{"formula": "RbTaF6", "sg": "Fm-3m", "xc": "r2SCAN meta-GGA", "total (electronic + ionic) dielectric constant": 3.4}
{"formula": "CuCsSe₄", "sg": "P2₁", "xc": "r2SCAN meta-GGA", "formation energy [eV/atom]": -0.48}
{"formula": "MnMgS₂", "sg": "R-3m", "xc": "r2SCAN meta-GGA", "mass density [g/cc]": 3.37, "formation energy with respect to competing phases [meV atom⁻¹]": 37, "cohesive energy per atom [eV/atom]": 4.07}
{"formula": "Li₇Si₂O₁₀As", "sg": "Pmn2₁", "xc": "r2SCAN meta-GGA", "cell volume per atom [A^3/atom]": 10.0}
{"formula": "NbBi₂O₅Cl", "sg": "P4mm", "xc": "r2SCAN+rVV10", "cell volume per atom [A^3/atom]": 16.9}
{"formula": "HfLi₂O₃", "sg": "C2/c", "xc": "DFT (PBE)", "mass density [g/cc]": 6.49, "formation energy with respect to competing phases [meV atom⁻¹]": -19, "cohesive energy per atom [eV/atom]": 5.93, "observed": "HfLi2O3 (Cc): density 6.54 g/cm³ (directly measured, not X-ray density)"}
{"formula": "Gd₄C₂OSe", "sg": "R-3m", "xc": "r2SCAN meta-GGA", "cell volume per atom [A^3/atom]": 18.3}
{"formula": "CdNa₂O₂", "sg": "C2/c", "xc": "r2SCAN meta-GGA", "cell volume per atom [A^3/atom]": 14.9}
{"formula": "Pd₅FeH", "sg": "Cm", "xc": "r2SCAN meta-GGA", "cell volume per atom [A^3/atom]": 12.9}
{"formula": "MnNaO₄", "sg": "P3₁21", "xc": "DFT (PBE)", "cell volume per atom [A^3/atom]": 24.8}
{"formula": "Pt₅ZrGd₂Se", "sg": "I4/mmm", "xc": "r2SCAN meta-GGA", "cell volume per atom [A^3/atom]": 19.5}
{"formula": "NbPbTl₃O₅", "sg": "Cm", "xc": "r2SCAN+rVV10", "formation energy [eV/atom]": -1.65}
{"formula": "OsCrCeO₆", "sg": "P312", "case": "transition: Curie", "xc": "r2SCAN+U fit to orders", "mean-field Curie temperature from energy mapping [K]": 185, "paramagnetic Curie temperature θp by total-energy mapping of magnetic orders [K]": -150, "magnon bandwidth from energy mapping [meV]": 40}
{"formula": "Co₃O₄", "sg": "C2/m", "xc": "r2SCAN+U+rVV10", "cell volume per atom [A^3/atom]": 11.2, "observed": "Co3O4 (Fd-3m): volume 9.43 Å³/atom (301 K, diffraction)"}
{"formula": "BaPdP2", "sg": "Cmcm", "xc": "DFT (PBE)", "mass density [g/cc]": 4.74, "formation energy with respect to competing phases [meV atom⁻¹]": 14, "cohesive energy per atom [eV/atom]": 4.00}
{"formula": "MoCs₂Cl₄", "sg": "P4/mmm", "xc": "HSE06 hybrid DFT", "formation energy [eV/atom]": -1.63}
{"formula": "rock-salt CsI", "xc": "r2SCAN meta-GGA", "formation energy [eV/atom]": -1.77, "observed": "CsI (Pm-3m): formation enthalpy -1.75 eV/atom (298 K)"}
{"formula": "LiCs₂Br₃", "sg": "I-4m2", "xc": "r2SCAN meta-GGA", "r2SCAN electronic dielectric constant": 2.89}
{"formula": "BeCo₂Ge₂", "sg": "Pnma", "xc": "r2SCAN meta-GGA", "total magnetic moment per atom [μ_B/atom]": 0.00}
{"formula": "gahnite (Al₂ZnO₄)", "xc": "TASK", "calculated Eg^dir − Eg (TASK) [eV]": 0.00}
{"formula": "ReRb₂I₆", "sg": "Fm-3m", "xc": "r2SCAN+rVV10", "maximum local magnetic moment [μ_B]": 2.11, "magnetisation μ0M [T]": 0.00, "energy change from FM to the most stable non-FM ordering [meV per magnetic atom]": -22}
{"formula": "LiAgO2", "sg": "Imm2", "xc": "HSE06 hybrid DFT", "calculated band gap [eV]": 1.99}
{"formula": "In₄La₃Ge", "sg": "I4/mcm", "xc": "DFT (PBE)", "total magnetic moment per atom [μ_B/atom]": 0.00}
{"formula": "BiMg2AlSe5", "sg": "P3m1", "xc": "a fit to the RPA's screening (on r2SCAN's bands)", "range-separation parameter μ [Å⁻¹]": 1.18}